InGa₂As₂Sb (P3m1) by PET-OMAD-S (machine-learned potential) -> volume 26.5 Å³/atom
ScCuTe₂(112̄0) slab (P3m1), 4.2 Å film by r²SCAN -> mean distance to the nearest neighbour 2.617 Å, distance between the film's outermost nuclei 2.703 Å, shortest distance between two atoms 2.546 Å
Sr2MnO4 (I4/mmm), neutral Mn vacancy, 28-atom cell by GGA-PBE (remark: doubtful) -> net spin moment of the cell 0.219 μB, largest spin moment on one atom 2.281 μB
HfTiGe₂Si₂(100) slab (C2), 8.7 Å film by GGA-PBE (remark: doubtful: it includes the strain energy of another functional's geometry) -> surface energy 1.50 J/m2
Ga₃Al₂PAs₄ (R3m) by SevenNet-l3i5 (machine-learned potential) -> lowest optical phonon at the zone centre (negative if imaginary) 43.50 cm⁻¹
MnS₂(001) slab (Pa3̄), 8.3 Å film by GGA-PBE -> mean distance to the nearest neighbour 2.252 Å, distance between the film's outermost nuclei 7.200 Å, shortest distance between two atoms 2.220 Å
Hf₂TaC₃ (Immm) by r²SCAN (remark: doubtful: it includes the strain energy of another functional's geometry) -> energy of mixing from TaC and HfC in the Fm-3m structure -42.33 meV/atom
GaB2As3 (Cmc21), (110) surface, 16.1 Å film by HSEsol -> electron affinity 3.79 eV
Ti₃GaAl₂, (001) slab, about 14 Å thick ({101} on the underlying tetragonal axes), with Sn for the outermost Al by rSCAN -> density of states within about 0.2 eV of the Fermi level 0.774 states/eV per atom
Pt₂Pd₄GeSi₂(110) slab (Amm2), 6.9 Å film by r²SCAN -> density of states within about 0.2 eV of the Fermi level 0.297 states/eV per atom
LiNO₂(110) slab (Imm2), 13.9 Å film by revTPSS -> ionization energy 6.32 eV
Pd2CoCuIn8 (P422) by r²SCAN (remark: doubtful: it includes the strain energy of another functional's geometry) -> formation energy -0.19 eV/atom
In₂Ga₂Se₃Te (P3m1), neutral Se-on-Te antisite (Se(Te)), 32-atom cell by PBE+D3(BJ) -> calculated gap between filled and empty levels 0.141 eV
HfZrNb₂O₈ (I4̄2m) by RPBE -> volume 11.4 Å³/atom
Fe₃Ge₂ (P6̄m2) by GGA-PBEsol -> density of states within about 0.2 eV of the Fermi level 0.773 states/eV per atom, spin polarisation near the Fermi level -23.99 %, largest spin moment on one atom 2.021 μB
LaNiAlSb (Pmn2₁) by SevenNet-l3i5 (machine-learned potential) (remark: without LO-TO splitting) -> highest zone-center phonon frequency 332 cm-1
Li₂AgP(0001) slab (P6₃/mmc), 7.7 Å film by r²SCAN (remark: doubtful: it includes the strain energy of another functional's geometry) -> surface energy 0.51 J/m2
GaPb₂Sn₂(100) slab (P2/c), 12.2 Å film by GGA-PBEsol -> density of states within about 0.2 eV of the Fermi level 0.440 states/eV per atom
W₃MoS₈ (Pmm2), P at the S position (P(S)) (site 1 of 4), 1 in 16 by PBE+D3(BJ) -> calculated widest gap near the Fermi level 0.458 eV, calculated gap between filled and empty levels 0.000 eV; vs experimental value: Mo0.25W0.75S2 (alloy, P63/mmc): band gap = 2.27 eV (1 layer, 300 K, scanning tunnelling spectroscopy)
InSbTe3 (R3m) by SevenNet-0 (machine-learned potential) (remark: doubtful: it includes the strain energy of another functional's geometry) -> formation energy -0.22 eV/atom
MgCdZn2O4 (Amm2), (010) surface, 3.9 Å film by DFT-LDA -> work function 5.85 eV
cinnabar-type CdTe, Sb at the Te position (Sb(Te)), 1 in 12 by PET-OMat-S (machine-learned potential) -> substitution energy 1.14 eV
YFeNiSi₂ (I4̄m2) by GGA-PBE (remark: doubtful: it includes the strain energy of another functional's geometry) -> formation energy -0.75 eV/atom
TiIrBr₆ (C2) by PBE+D3(BJ) (remark: doubtful) -> lattice constant b 10.91 Å
GaAl₆N₇ (R3m) by GGA-PBEsol -> lattice constant a 3.108 Å, lattice constant c 53.28 Å
Hg₂ZnS₂Se (P3m1) by MACE-MPA-0+D3(BJ) (machine-learned potential) -> volume 24.9 Å³/atom
In3P2As (I-4m2) by LAK (remark: doubtful: it includes the strain energy of another functional's geometry) -> formation energy -0.46 eV/atom
β-FeB (Pnma), (001) surface, 4.0 Å film by r²SCAN -> net magnetic moment 1.07 μB/atom
SrGa₄(100) slab (I4/mmm), 8.8 Å film by GGA-PBE -> calculated band gap 0.00 eV
Sn₂PbGeSi₄O₁₆ (Cm) by GGA-PBEsol -> hole mass (harmonic mean over directions) 1.572 m_e, energy of mixing from SnGeSi2O8 and SnPbSi2O8 in the Pm structure 7.506 meV/atom
TiMoS₂Se₂ (P3m1), As at the S position (As(S)) (next to 3 Mo), 12.5% As by rev-vdW-DF2 -> density of states within about 0.4 eV of the Fermi level 0.430 states/eV per atom
orthorhombic PtSi (Pnma) by AM05 -> density of states within about 0.2 eV of the Fermi level 0.232 states/eV per atom